{"compound": "CdMgO4Zn2", "space_group": "Amm2, orthorhombic", "system": "+2.25% shear strain between [001] and [010]", "method": "DFT (PBEsol)", "elastic strain energy [meV per atom]": 0.358, "shearing stress [GPa]": 0.377}
{"compound": "rhombohedral S2W", "method": "SevenNet-l3i5+D3(BJ) (machine-learned potential)", "remark": "without LO-TO splitting", "maximum zone-center phonon frequency (no LO-TO splitting) [cm^-1]": 440, "experiment": "S2W (P63/mmc): highest zone-centre phonon 438.3 cm⁻¹ (powder, 300 K, infrared reflectance)"}
{"compound": "AlInO6Zn3", "space_group": "R3m, rhombohedral", "method": "r2SCAN meta-GGA", "volume [Å³ per atom]": 11.9}
{"compound": "FeNiP4", "space_group": "P4/mmm, tetragonal", "method": "DFT (PBE)", "highest spin moment of any atom [μB]": 0.000}
{"compound": "cubic perovskite AlLaO3", "system": "+3% uniaxial strain along [110]", "method": "MACE-MPA-0+D3(BJ) (machine-learned potential)", "volume [Å³ per atom]": 11.1, "experiment": "unstrained AlLaO3 (Pm-3m): volume 11.11 Å³/atom (diffraction)"}
{"compound": "Ti4NbN5", "space_group": "C2/m", "method": "optB88-vdW", "D(E) averaged from about 0.2 eV below to about 0.2 eV above E_F [states/eV per atom]": 0.439}
{"compound": "Cs2PtAuO6", "space_group": "Fm-3m", "method": "DFT (PBE)", "D(E) averaged from about 0.2 eV below to about 0.2 eV above E_F [states/eV per atom]": 1.241}
{"compound": "AlGa2N3", "space_group": "P63mc, hexagonal", "method": "DFT-LDA", "remark": "doubtful: it includes the strain energy of another functional's geometry", "formation energy from the elements [eV per atom]": -1.11}
{"compound": "Al2AsP", "space_group": "R3m, rhombohedral", "system": "at 2 GPa", "method": "DFT-LDA", "hole effective mass m_h* harmonically averaged over directions [mₑ]": 0.282}
{"compound": "DyMnSi3", "space_group": "Cmmm", "method": "DFT (PBE)", "lattice parameter a [Å]": 3.925, "b-axis length [Å]": 21.90, "lattice constant c [Å]": 3.969}
{"compound": "Cd2GeO8Zn5", "space_group": "P3m1, trigonal", "method": "SevenNet-0 (machine-learned potential)", "volume [Å³ per atom]": 13.9}
{"compound": "Ge4LaLiZn4", "space_group": "P4mm, tetragonal", "method": "TPSS", "calculated energy band gap [eV]": 0.00}